Calculated properties

Q: What does DFT (PBEsol) give for SbFeO2F2 (C2/c) (remark: doubtful)?
A: The hole conductivity effective mass (directional harmonic mean) is 1.008 mₑ.

Q: What does DFT (PBEsol) give for ScBAs2 (Amm2, No. 38)?
A: The length of lattice vector a is 17.75 Å, the unit-cell parameter b is 5.595 Å, the c-axis length is 5.591 Å, the calculated density is 4.919 g/cm3 and the mean distance to the closest neighbouring atom is 2.147 Å.

Task: estimate the DFT (PBEsol) result for Sc2In2GaN5 (R3m, No. 160) (biaxially strained by -1% in the (0001) plane).
Answer: hole conductivity effective mass (directional harmonic mean) 0.449 mₑ, E_strain 3.358 meV/atom and direction-averaged in-plane stress σ_ip (positive for tension) -4.706 GPa

Q: What does DFT (PBE) give for TlScTe2 (R-3m) (remark: without LO-TO splitting)?
A: The highest-frequency Γ mode without LO–TO splitting is 221 cm-1.

Task: estimate the HSE06@PBE result for fluorite CaF2 (+1% (111) biaxial strain, out-of-plane dimension fixed).
Answer: calculated smallest valence-to-conduction band gap at the same k-point 10.01 eV
Measurements on unstrained CaF2 (fluorite, Fm-3m) find a smallest direct gap of 11.7 eV (single crystal, Γ15-Γ1 interband transition, above exciton peak, reflection spectra).

Q: What does DFT (PBEsol) give for MgYLuGe2 (Cmmm, No. 65)?
A: The calculated density is 6.833 g/cm3, the mean distance to the closest neighbouring atom is 2.720 Å, the length of lattice vector a is 10.01 Å, the unit-cell parameter b is 10.14 Å, the c-axis length is 4.151 Å and the mean bond length between the Y site and its 15 nearest neighbours is 3.311 Å.

Q: What does HSEsol give for K3Cu3As2 (R-3m, No. 166) (+3% (0001) biaxial strain, out-of-plane dimension fixed)?
A: The calculated smallest valence-to-conduction band gap at the same k-point is 2.056 eV.

Q: What does DFT (PBE) give for AgCuS2 (P2_1/c, No. 14) (biaxially strained by -0.75% in the (001) plane)?
A: The density of states within about 0.2 eV of the Fermi energy is 0.395 states/eV per atom, the E_strain is 0.565 meV/atom and the direction-averaged in-plane stress σ_ip (positive for tension) is -0.563 GPa.

Q: What does PET-MAD-S 1.6+D3(BJ) (machine-learned potential) give for YSc2InN4 (I4/mmm)?
A: The volume is 12.4 Å3/atom.

Task: estimate the DFT (PBEsol) result for rhombohedral Sb (R-3m, No. 166) (biaxially strained by +1.2% in the (0001) plane).
Answer: volume 30.1 Å3/atom
As measured, unstrained Sb (R-3m) has a volume of 29.96 Å³/atom (4 K, diffraction).

Task: estimate the PET-OMAD-S (machine-learned potential) result for orthorhombic-II HfO2 (at 3 GPa).
Answer: volume 9.6 Å3/atom
As measured, HfO2 (P21/c) at ambient pressure has a volume of 11.53 Å³/atom (diffraction).

Task: estimate the DFT (PBEsol) result for HfSi2O6 (C222, No. 21) (at 2 GPa).
Answer: length of lattice vector a 5.156 Å, unit-cell parameter b 9.748 Å, c-axis length 5.957 Å, calculated density 3.668 g/cm3, mean distance to the closest neighbouring atom 1.650 Å and mean bond length between the Hf site and its 4 nearest neighbours 1.920 Å

Task: estimate the MACE-MPA-0 (machine-learned potential) result for Ni2CuAl2 (P3m1, No. 156).
Answer: softest optical mode frequency at q = 0 (negative if unstable) 130.0 cm-1

Q: What does DFT (PBE) give for CuCrOS (Pm, No. 6) (+2.4% [010]/[100] shear strain)?
A: The maximum local spin moment is 2.999 μ_B.

Q: What does PET-OMat-S (machine-learned potential) give for vacancy-ordered double perovskite Rb2TeCl6?
A: The volume is 32.7 Å3/atom.
As measured, it has a volume of 29.77 Å³/atom (diffraction).

Task: estimate the HSEsol result for a 2D sheet of HfZrSe4 (-1.2% in-plane uniaxial strain perpendicular to the shortest lattice vector).
Answer: E_vac − E_CBM 5.05 eV

Q: What does DFT (PBEsol) give for Y2Zr2O7 pyrochlore (biaxially strained by -2.4% in the (001) plane)?
A: The E_strain is 16.81 meV/atom and the direction-averaged in-plane stress σ_ip (positive for tension) is -8.906 GPa.

Task: estimate the DFT (PBEsol) result for In5Sn (C2/m, No. 12) (biaxially strained by -0.75% in the (010) plane).
Answer: density of states within about 0.2 eV of the Fermi energy 0.461 states/eV per atom, E_strain 0.571 meV/atom and direction-averaged in-plane stress σ_ip (positive for tension) -0.394 GPa

Q: What does DFT (PBE) give for PtNiGeSi (Pmn2_1, No. 31) (+3% axial strain in the [010] direction)?
A: The calculated bandgap energy is 0.00 eV.

Q: What does PBE+D3 give for rock-salt SrS (Fm-3m) (+2.4% biaxial strain in the (110) plane)?
A: The volume is 28.6 Å3/atom.
When unstrained SrS (Fm-3m) is measured, the volume is 27.27 Å³/atom (diffraction).

Task: estimate the MACE-MPA-0 (machine-learned potential) result for Sr3Pt2O7 (C2/m, No. 12).
Answer: bulk modulus K 122 GPa

Q: What does LDA+U give for inverse trirutile Cr2TeO6 (+1.5% (001) biaxial strain, out-of-plane dimension fixed) (remark: not the ground state)?
A: The maximum local spin moment is 2.822 μ_B.
In experiments on unstrained Cr2TeO6 (P42/mnm), the ordered moment is 2.45 μB (for Cr, at 4.2 K, by neutron diffraction).

Q: What does SCAN give for PbSrHfSnO6 (Pmmm, No. 47) (at 12 GPa)?
A: The CBM effective mass is 0.52 mₑ.

Task: estimate the PBE0@PBE result for InAl3P2As2 (Pmm2, No. 25) (biaxially strained by -1.5% in the (010) plane).
Answer: calculated bandgap energy 2.31 eV